{"compound": "In2GaN3", "space_group": "P-3m1", "system": "same cell size and shape as In2AlN3", "method": "DFT-PBEsol", "mean nearest-neighbor separation [Å]": 2.208, "avg. NN distance at the Ga site (6 neighbors) [Å]": 2.150}
{"compound": "Ta2Mo3", "space_group": "R-3m", "method": "DFT-r2SCAN", "K0 [GPa]": 247}
{"compound": "cubic antiperovskite potassium auride oxide", "system": "-1% (001) biaxial strain", "method": "DFT-PBEsol", "remark": "doubtful", "conduction-band effective mass [m₀]": 0.33}
{"compound": "ordered Sc0.5In0.5N", "space_group": "R3m", "system": "at 5 gigapascals", "method": "PET-MAD-S 1.6 (machine-learned potential)", "cell volume per atom [A^3/atom]": 14.6}
{"compound": "AlB2-type niobium diboride", "space_group": "P6/mmm", "system": "uniaxially strained by +1% along [0001]", "method": "DFT-r2SCAN", "density of states within about 0.2 eV of the Fermi energy [states/eV per atom]": 0.333, "mean magnitude of the group velocity on the Fermi surface [10⁵ m/s]": 8.532, "direction-averaged ωp [eV]": 8.711, "intraband plasma energy for polarisation parallel to the basal plane [eV]": 8.630, "c-axis unscreened plasma energy [eV]": 8.872, "ρ × λ (directional average) [10⁻¹⁶ Ω m²]": 5.958}
{"compound": "ordered W0.5Mo0.5N", "space_group": "Imm2", "method": "DFT-PBE", "cell volume per atom [A^3/atom]": 10.3}
{"compound": "ordered Si0.5Sn0.5", "space_group": "R-3m", "method": "PET-OMAD-S (machine-learned potential)", "shear modulus (VRH average) [GPa]": 17.49, "Young's modulus (Voigt–Reuss–Hill average) [GPa]": 47.22, "C11 [GPa]": 72.41, "C12 [GPa]": 33.70, "C13 [GPa]": 42.80, "C33 [GPa]": 99.35}
{"compound": "fluorite cadmium difluoride", "space_group": "Fm-3m", "system": "at 5 gigapascals", "method": "DFT-PBEsol", "remark": "without LO-TO splitting", "highest phonon wavenumber at q = 0 (without LO–TO splitting) [cm⁻¹]": 328, "expt.": "CdF2 (Fm-3m) at ambient pressure: highest zone-centre phonon = 315 cm⁻¹ (300 K, Raman scattering)"}
{"compound": "antifluorite dipotassium telluride", "method": "HSE06@PBE", "theoretical VBM–CBM gap [eV]": 2.93}
{"compound": "L12 ScGa3", "space_group": "Pm-3m", "system": "-2.25% biaxial strain in (111), no Poisson relaxation", "method": "PET-OMAD-S (machine-learned potential)", "remark": "without LO-TO splitting", "highest phonon wavenumber at q = 0 (without LO–TO splitting) [cm⁻¹]": 276}
{"compound": "wurtzite ZnS", "space_group": "P63mc", "system": "-1% uniaxial strain along [0001]", "method": "Stillinger-Weber (force field)", "lowest zone-center optical phonon frequency (negative if imaginary) [cm⁻¹]": 89.93}
{"compound": "SbBN2", "space_group": "P-4m2", "system": "same cell size and shape as AlBN2", "method": "SCAN", "density of states within about 0.2 eV of the Fermi energy [states/eV per atom]": 0.329, "mean magnitude of the group velocity on the Fermi surface [10⁵ m/s]": 4.245}
{"compound": "CaF2 (calcium difluoride)", "space_group": "Fm-3m", "system": "-3% biaxial strain in (001), no Poisson relaxation", "method": "DFT (LDA)", "conduction-band effective mass [m₀]": 0.55}
{"compound": "Li3As (trilithium arsenide)", "space_group": "P6_3/mmc", "system": "same cell size and shape as Li3P", "method": "DFT-r2SCAN", "orientationally averaged effective hole mass (harmonic average) [m₀]": 0.579}
{"compound": "NaN3", "space_group": "R-3m", "system": "started as R-3m", "method": "DFT-PBEsol", "conduction-band effective mass [m₀]": 1.47}
{"compound": "FeB-type titanium monosilicide", "space_group": "Pnma", "method": "DFT-PBE", "density of states within about 0.2 eV of the Fermi energy [states/eV per atom]": 0.297}
{"compound": "AgCuTi", "space_group": "P3m1", "method": "DFT-PBEsol", "K0 [GPa]": 126}
{"compound": "anti-CdI2-type ditantalum carbide", "system": "at 6 gigapascals", "method": "DFT-r2SCAN", "remark": "doubtful", "c-axis unscreened plasma energy [eV]": 4.150}
{"compound": "zinc-blende AlAs", "space_group": "F-43m", "system": "-1% uniaxial strain along [001]", "method": "PBE0", "theoretical VBM–CBM gap [eV]": 2.71, "expt.": "unstrained AlAs (zincblende, F-43m): band gap = 2.13 eV (300 K)"}
{"compound": "fcc elemental cadmium", "method": "MACE-MPA-0 (machine-learned potential)", "cell volume per atom [A^3/atom]": 22.6, "expt.": "Cd (P63/mmc): volume = 21.59 Å³/atom (diffraction)"}
{"compound": "CsCl-type SbIn", "space_group": "Pm-3m", "method": "PET-OMAD-S (machine-learned potential)", "cell volume per atom [A^3/atom]": 25.9, "expt.": "SbIn (F-43m): volume = 34.12 Å³/atom (diffraction)"}
{"compound": "c-boron monophosphide", "system": "at 20 gigapascals", "method": "PBE+rVV10L", "theoretical VBM–CBM gap [eV]": 1.05, "expt.": "BP (zincblende, F-43m) at ambient pressure: band gap = 2.1 eV (300 K)"}
{"compound": "InAl2P3", "space_group": "I-4m2", "method": "DFT-PBEsol", "conduction-band effective mass [m₀]": 0.33}
{"compound": "InGaAl2N4", "space_group": "P-42m", "method": "PET-OMAD-S (machine-learned potential)", "cell volume per atom [A^3/atom]": 11.9}
{"compound": "cubic plumbous fluoride", "system": "at 5 gigapascals", "method": "DFT-PBEsol", "theoretical direct band gap [eV]": 4.441, "expt.": "PbF2 (CaF2 type, Fm-3m) at ambient pressure: band gap = 5.0 eV (approximate)"}
{"compound": "2H-Si0.5Ge0.5", "system": "-2.4% biaxial strain in (0001), no Poisson relaxation", "method": "GW (G0W0 from PBE)", "theoretical VBM–CBM gap [eV]": 0.85, "expt.": "Si0.5Ge0.5 (alloy, amorphous): optical gap = 1.45 eV (film, hydrogenated a-Si,Ge:H, about 50 at.% Ge, glow discharge, Tauc plot)"}
{"compound": "CsCl-type ruthenium monosilicide", "method": "DFT-PBEsol", "lattice constant a [Å]": 2.911, "mass density [g cm⁻³]": 8.694, "mean nearest-neighbor separation [Å]": 2.521, "average distance d_avg from Si to the 8 nearest atoms [Å]": 2.521, "expt.": "a = 2.909 Å (CsCl type), density = 8.5 g/cm³ (β, B2)"}
{"compound": "B2 IrAl", "space_group": "Pm-3m", "system": "at 5 GPa", "method": "MS2", "cell volume per atom [A^3/atom]": 13.1}
{"compound": "ScIn3", "space_group": "Pm-3m", "system": "on the lattice of LaIn3", "method": "r²SCAN+rVV10", "remark": "doubtful", "density of states within about 0.2 eV of the Fermi energy [states/eV per atom]": 0.503}
{"compound": "Na8S3O", "space_group": "Pm-3m", "method": "DFT-PBE", "K0 [GPa]": 30}
{"compound": "alpha-CsCl", "space_group": "Pm-3m", "system": "at 1.5 GPa", "method": "DFT-PBEsol", "ε(0)": 7.0, "expt.": "CsCl (Pm-3m) at ambient pressure: static permittivity = 7.2 (table mostly at 300 K)"}
{"compound": "ordered Hf0.5Ti0.5Ge", "space_group": "P4/mmm", "method": "DFT-PBEsol", "lowest zone-center optical phonon frequency (negative if imaginary) [cm⁻¹]": 78.58, "basal-plane resistivity due to electron-phonon scattering at room temperature [μΩ-cm]": 43.25, "c-axis ρe-ph at room temperature [μΩ-cm]": 42.75, "electron-phonon coupling parameter": 0.239, "conduction-electron mean free path at room temperature [nm]": 9.421}